DFT results

InCuLi2 [No. 225] was studied in GGA-PBEsol, where its crystal density equals 5.375 g/cc, its average nearest-neighbor distance ⟨d_NN⟩ equals 2.682 Å, its lattice parameter along the a axis equals 6.194 Å and its average nearest-neighbor distance at the 8-coordinate Cu site equals 2.682 Å.

An atomically thin sheet of C (in-plane uniaxial ε = +1%, ⊥ shortest lattice translation) was studied in LCBOP (force field), where its energy difference ΔE with respect to the unstrained lattice equals 2.519 meV atom⁻¹ and its uniaxial stress (tension positive) equals 3.058 N/m.

Within MACE-MPA-0 (machine-learned potential), Al7Ru2Nb3 [No. 69] (biaxially strained by -1% in the (100) plane) is found to have an energy difference ΔE with respect to the unstrained lattice of 2.663 meV atom⁻¹ and an average in-plane stress (tensile positive) of -2.634 GPa.

HfMnGe [P-62m] (+1.5% uniaxial strain along [0001], other dimensions held) was studied in GGA-PBEsol, where its density of states N(E) averaged over approximately E_F ± 0.2 eV equals 0.801 states/eV per atom, its degree of spin polarisation around E_F equals -11.84 %, its highest spin magnetic moment among all atomic sites equals 2.321 μ_B, its energy difference ΔE with respect to the unstrained lattice equals 1.935 meV atom⁻¹ and its uniaxial normal stress (compression negative) equals 3.111 GPa.

A sheet of GaSe (+1.6% biaxial strain in its plane) was studied in PBE+D4, where its valence band maximum below the vacuum level equals 5.77 eV.

TiWO4 [No. 187] was studied in PBE+D3(BJ), where its atomic volume equals 11.4 Å³ per atom.

Within GGA-PBE, an atomically thin sheet of HfSSe (both in-plane lattice constants changed by +2.25%) (remark: doubtful) is found to have a CBM depth below vacuum of 4.87 eV.

Ta4Co6RhCu [Cm] (-2.4% biaxial strain in the (100) plane) was studied in GGA-PBEsol, where its density of states N(E) averaged over approximately E_F ± 0.4 eV equals 1.224 states/eV per atom, its degree of spin polarisation around E_F equals -8.50 %, its highest spin magnetic moment among all atomic sites equals 0.913 μ_B, its energy difference ΔE with respect to the unstrained lattice equals 21.80 meV atom⁻¹ and its average in-plane stress (tensile positive) equals -11.77 GPa.

Ba2CaMoO6 [Fm-3m] was studied in GW (G0W0@PBE), where its calculated minimum direct band gap equals 3.610 eV.

MgS [No. 186] (biaxially strained by +1.5% in the (0001) plane) was studied in r2SCAN+D4, where its average electron effective mass equals 0.27 mₑ.

VO2(R) (+2.25% shear deformation between [001] and [110]) was studied in LDA (VWN), where its calculated bandgap energy equals 0.00 eV. As measured, unstrained VO2 (phase not stated) has a band gap of 0.6 eV (approximate value).

SnHfS2Se2 [No. 156] (biaxially strained by -1.2% in the (0001) plane) was studied in PBE0, where its calculated minimum direct band gap equals 2.640 eV.

Within GGA-PBE, AlCo2W [No. 225] is found to have an atomic volume of 12.7 Å³ per atom.

Ti2N2O [No. 139] was studied in GGA-PBEsol (remark: doubtful), where its m_h* (harmonic average over directions) equals 0.509 mₑ.

ordered Hf0.5Ti0.5TaO4 [No. 35] was studied in PET-OMat-S (machine-learned potential), where its G_H equals 86.08 GPa and its isotropic Young's modulus in the Voigt–Reuss–Hill (VRH) scheme equals 226.8 GPa.

Within GGA-PBEsol, HgZn2SeTe2 [No. 156] is found to have a crystal density of 6.522 g/cc, an average nearest-neighbor distance ⟨d_NN⟩ of 2.602 Å, a lattice parameter along the a axis of 4.293 Å, a c-axis lattice parameter of 10.62 Å and an average nearest-neighbor distance at the 4-coordinate Zn site of 2.603 Å.

ordered Ta0.5Nb1.5CN [No. 6] was studied in MACE-MPA-0 (machine-learned potential), where its E_form equals -0.59 eV/atom.

Within r2SCAN+D3(BJ)-ATM, BaCdOS [Cmcm] is found to have a calculated minimum direct band gap of 2.207 eV.

Within MACE-MPA-0+D3(BJ) (machine-learned potential), MoTe4Br [No. 2] (under 2 GPa) (remark: doubtful) is found to have an atomic volume of 26.7 Å³ per atom.

FeNiB2 [Pmc21] (-0.8% uniaxial strain along [010]) was studied in DFT-LDA (remark: doubtful), where its density of states N(E) averaged over approximately E_F ± 0.2 eV equals 0.233 states/eV per atom.

TiTaAl2 [Pmmm] (at 6 GPa) was studied in GGA-PBE, where its density of states N(E) averaged over approximately E_F ± 0.2 eV equals 0.629 states/eV per atom and its average electron speed at the Fermi level equals 4.214 10⁵ m/s.

ZrWTa4C6 [No. 156] was studied in r2SCAN+rVV10, where its density of states N(E) averaged over approximately E_F ± 0.4 eV equals 0.302 states/eV per atom.

Cu2AgSb [No. 156] was studied in GGA-PBE, where its atomic volume equals 17.7 Å³ per atom.

zinc-blende GaSb [F-43m] (+3% biaxial strain in the (001) plane) was studied in GGA-PBE (remark: without LO-TO splitting), where its maximum zone-center phonon frequency (no LO-TO splitting) equals 206 cm-1. In experiments on unstrained GaSb (zinc blende, F-43m), the highest zone-centre phonon is 225.6 cm⁻¹ (Raman scattering).

Within GGA-PBE, CeNO4 [Cmcm] (-3% uniaxial strain along [100]) is found to have a calculated bandgap energy of 0.00 eV.

Within GFN1-xTB (tight binding), ordered GaP0.75As0.25 [No. 115] (biaxially strained by -1.6% in the (001) plane) (remark: without LO-TO splitting) is found to have a maximum zone-center phonon frequency (no LO-TO splitting) of 345 cm-1.

CoTa2 [No. 140] was studied in GGA-PBE, where its E_form equals -0.25 eV/atom.

wurtzite AlAs was studied in r²SCAN, where its elastic modulus C13 equals 35.03 GPa, its elastic modulus C33 equals 162.1 GPa, its elastic modulus C44 equals 35.96 GPa, its Poisson's ratio from the Hill-averaged bulk and shear moduli equals 0.259, its empirically estimated Vickers hardness equals 6.632 GPa and its isotropic aggregate V_P equals 6.039 km s⁻¹. Experimentally, AlAs (F-43m) has a Poisson's ratio of 0.27 and a longitudinal speed of sound of 5.7 km/s (approximate, derived from GaAs/AlAs superlattice line frequencies with elastic model, along growth axis, Raman folded acoustic phonons). Experimentally, AlAs (sphalerite, F-43m) has a microindentation hardness of 5 GPa (50 g load).

β-quartz SiO2 (biaxially strained by +1% in the (0001) plane) was studied in Tersoff (force field), where its lowest ω_opt(Γ) (< 0 if imaginary) equals -112.7 cm-1.

SrPb3S2Se2 [R-3m] was studied in PET-OMAD-S (machine-learned potential), where its B_0 equals 49 GPa.

Within DFT-LDA, Al2GaBN4 [No. 8] is found to have a calculated bandgap energy of 3.61 eV.

A sheet of ScSbSe2Te was studied in GGA-PBEsol (remark: doubtful), where its valence band maximum below the vacuum level equals 4.65 eV.